Simulation summary

Task: estimate the DFT (r2SCAN) result for Mn₃FeSb₄ (C2/m, no. 12).
Answer: maximum local magnetic moment 3.84 Bohr magnetons, saturation magnetic polarisation J_s 0.95 T, abs(P(E_F)) 8 % and min(E_non-FM) − E_FM 58 meV per magnetic atom

Q: What does DFT-PBE give for Zn₂GeS₄ (I4̄2m, no. 121)?
A: The calculated density is 3.58 g/cm^3, the decomposition energy ΔE_d (compound minus competing phases) is 16 meV atom⁻¹ and the E_coh is 3.20 eV/atom.

Task: estimate the HSE06+D3 result for AgBiSeBr₂ (Pnma, no. 62).
Answer: calculated smallest direct band-gap energy E_g,dir 2.04 eV, calculated E_g^SOC 1.40 eV, calculated density 7.07 g/cm^3 and decomposition energy ΔE_d (compound minus competing phases) 8 meV atom⁻¹

Q: What does DFT (r2SCAN) give for GaAl3O6 (R3)?
A: The ΔH_f is -3.0 eV/atom.

Task: estimate the DFT (r2SCAN) result for CaV₂F₆ (Fddd, no. 70).
Answer: net magnetization 0.0 μB/atom

Task: estimate the DFT (r2SCAN) result for Na₂PtH₄ (I4/mmm, no. 139).
Answer: calculated band gap E_g 2.5 eV

Task: estimate the DFT-PBE result for ordered TiTa₀.₅Nb₀.₅ (Fm3̄m, no. 225).
Answer: cell volume per atom 17 Å³ per atom

Task: estimate the DFT-PBE result for ScRuZn₆ (Fm3̄m, no. 225).
Answer: calculated density 7.38 g/cm^3, decomposition energy ΔE_d (compound minus competing phases) 134 meV atom⁻¹, E_coh 2.28 eV/atom and density of states at the Fermi level 0.73 per eV per atom

Task: estimate the r²SCAN+U result for Sr₂Co₂O₅ (P4/nbm, no. 125).
Answer: maximum local magnetic moment 2.73 Bohr magnetons, saturation magnetic polarisation J_s 0.00 T and min(E_non-FM) − E_FM -268 meV per magnetic atom
As measured, SrCoO2.5 (Ima2) has an ordered moment of 3.12 μB (for Co, give or take 0.13, the larger of two, on the octahedral site, at 10 K, by neutron diffraction, on a powder).

Q: What does DFT-PBE give for ZnMnFeF₆ (C2/m, no. 12)?
A: The calculated density is 4.20 g/cm^3, the decomposition energy ΔE_d (compound minus competing phases) is 22 meV atom⁻¹ and the E_coh is 4.05 eV/atom.

Task: estimate the DFT (r2SCAN) result for CsICl2 (Pa-3).
Answer: ΔH_f -1.3 eV/atom
In experiments on CsICl2 (R-3m), the formation enthalpy is -511 kJ/mol (powder, reaction calorimetry with aqueous silver nitrate).

Q: What does DFT-PBE give for Pb7S2I3Br7 (Pm)?
A: The calculated density is 5.85 g/cm^3, the decomposition energy ΔE_d (compound minus competing phases) is 37 meV atom⁻¹ and the E_coh is 2.88 eV/atom.